{"formula": "ilmenite-type ZnTiO3", "sg": "R-3", "xc": "HSE12s", "calculated largest energy gap near the Fermi level [eV]": 5.297, "calculated occupied-unoccupied gap [eV]": 5.297, "measured": "band gap 3.1 eV"}
{"formula": "As3CsMg2Zn2", "sg": "P-4m2", "xc": "HISS", "calculated largest energy gap near the Fermi level [eV]": 1.811, "calculated occupied-unoccupied gap [eV]": 1.811}
{"formula": "KRhTe2", "sg": "P-3m1", "xc": "PBEsol", "calculated largest energy gap near the Fermi level [eV]": 0.462, "calculated occupied-unoccupied gap [eV]": 0.462}
{"formula": "chalcopyrite ZnGeAs2", "sg": "I-42d", "case": "Ti substituting for Ge, 1 in 10", "xc": "HSE06", "calculated largest energy gap near the Fermi level [eV]": 1.275, "calculated occupied-unoccupied gap [eV]": 1.275, "measured": "undoped ZnGeAs2 (chalcopyrite, I-42d): band gap 1.15 eV (at Γ)"}
{"formula": "S2Te5Zn7", "sg": "R3m", "case": "neutral Te-on-Zn antisite (TeZn) (site 7 of 7), 42 atoms per supercell", "xc": "HSE06", "calculated largest energy gap near the Fermi level [eV]": 1.250, "calculated occupied-unoccupied gap [eV]": 1.250}
{"formula": "AlB6N7", "sg": "C2", "case": "substitutional Ga on the B site (GaB) (site 3 of 3), site fraction 1/24", "xc": "HSE06", "calculated largest energy gap near the Fermi level [eV]": 5.156, "calculated occupied-unoccupied gap [eV]": 5.156}
{"formula": "S2Sn", "sg": "I41/amd", "case": "substitutional Lu on the Sn site (LuSn), site fraction 1/8", "xc": "r²SCAN", "remark": "doubtful: the moment doesn't fit the electron count, so bands are partly filled on this k-mesh", "calculated largest energy gap near the Fermi level [eV]": 1.261, "calculated occupied-unoccupied gap [eV]": 0.000, "measured": "S2Sn (P-3m1): band gap 2.28 eV (single crystal, p-type, halogen-free vapor transport, 5% excess sulfur)"}
{"formula": "MoSeTe7W3", "sg": "P3m1", "case": "substitutional I on the Te site (ITe) (site 3 of 7), site fraction 1/21", "xc": "HSE06", "calculated largest energy gap near the Fermi level [eV]": 0.988, "calculated occupied-unoccupied gap [eV]": 0.000}
{"formula": "orthorhombic GeSe", "case": "substitutional C on the Se site (CSe), site fraction 1/16", "xc": "LAK", "calculated largest energy gap near the Fermi level [eV]": 0.983, "calculated occupied-unoccupied gap [eV]": 0.983, "measured": "undoped GeSe (orthorhombic, Pnma): band gap 1.16 eV"}
{"formula": "CdMgSeTe", "sg": "I212121", "xc": "optB88-vdW", "calculated largest energy gap near the Fermi level [eV]": 1.223, "calculated occupied-unoccupied gap [eV]": 1.223}
{"formula": "Ba2CuO6W", "sg": "I4/mmm", "case": "substitutional Cl on the O site (ClO) (5-fold site), site fraction 1/24", "xc": "r2SCAN+rVV10", "calculated largest energy gap near the Fermi level [eV]": 0.941, "calculated occupied-unoccupied gap [eV]": 0.000}
{"formula": "Nb4Pt5Sn5", "sg": "P1", "xc": "SOGGA11", "calculated largest energy gap near the Fermi level [eV]": 0.837, "calculated occupied-unoccupied gap [eV]": 0.837}
{"formula": "HfO4Zn2", "sg": "Pbam", "xc": "HSE06", "calculated largest energy gap near the Fermi level [eV]": 4.435, "calculated occupied-unoccupied gap [eV]": 4.435}
{"formula": "BaSSe", "sg": "Cmcm", "xc": "r2SCANh", "calculated largest energy gap near the Fermi level [eV]": 1.964, "calculated occupied-unoccupied gap [eV]": 1.964}
{"formula": "tetradymite-type Sb2SeTe2", "sg": "R-3m", "case": "substitutional Mo on the Sb site (MoSb), site fraction 1/14", "xc": "HSE06", "calculated largest energy gap near the Fermi level [eV]": 0.465, "calculated occupied-unoccupied gap [eV]": 0.465, "net spin magnetisation per cell [Bohr magnetons]": 3, "maximum local spin moment [Bohr magnetons]": 2.333, "measured": "undoped Sb2SeTe2 (R-3m): band gap 0.34 eV (296 K, optical transmission)"}
{"formula": "GeN2Sr", "sg": "P21/c", "case": "neutral Ge interstitial (Ge_i), 32 atoms per supercell", "xc": "PBEsol", "calculated largest energy gap near the Fermi level [eV]": 1.783, "calculated occupied-unoccupied gap [eV]": 1.783}
{"formula": "Cl6CrCsV", "sg": "P312", "xc": "HSE06", "remark": "doubtful", "calculated largest energy gap near the Fermi level [eV]": 1.891}
{"formula": "MgZn3SeTe3", "sg": "R3m", "xc": "HSE06", "calculated largest energy gap near the Fermi level [eV]": 2.299, "calculated occupied-unoccupied gap [eV]": 2.299}
{"formula": "double perovskite Ba2MgO6U", "case": "substitutional In on the Mg site (InMg), site fraction 1/4", "xc": "HSE06", "calculated largest energy gap near the Fermi level [eV]": 1.958, "calculated occupied-unoccupied gap [eV]": 1.178, "net spin magnetisation per cell [Bohr magnetons]": 1, "maximum local spin moment [Bohr magnetons]": 1.061}
{"formula": "AuCl4K", "sg": "P21/c", "case": "neutral K interstitial (K_i), 24 atoms per supercell", "xc": "PBEsol", "calculated largest energy gap near the Fermi level [eV]": 2.163, "calculated occupied-unoccupied gap [eV]": 0.000}
{"formula": "Na2PdO3", "sg": "C2/m", "xc": "DD-RSH-CAM", "calculated largest energy gap near the Fermi level [eV]": 3.869, "calculated occupied-unoccupied gap [eV]": 3.869}
{"formula": "Au3FrSe2", "sg": "P-3m1", "case": "substitutional S on the Se site (SSe), site fraction 1/12", "xc": "HSE06", "calculated largest energy gap near the Fermi level [eV]": 2.835, "calculated occupied-unoccupied gap [eV]": 2.835}
{"formula": "Cd3ZnSe3Te", "sg": "R3m", "xc": "HSE06", "calculated largest energy gap near the Fermi level [eV]": 1.483, "calculated occupied-unoccupied gap [eV]": 1.483}
{"formula": "AlAsInP", "sg": "I212121", "case": "substitutional Cd on the Al site (CdAl), site fraction 1/8", "xc": "r2SCAN+D3(BJ)-ATM", "calculated largest energy gap near the Fermi level [eV]": 1.460, "calculated occupied-unoccupied gap [eV]": 0.000}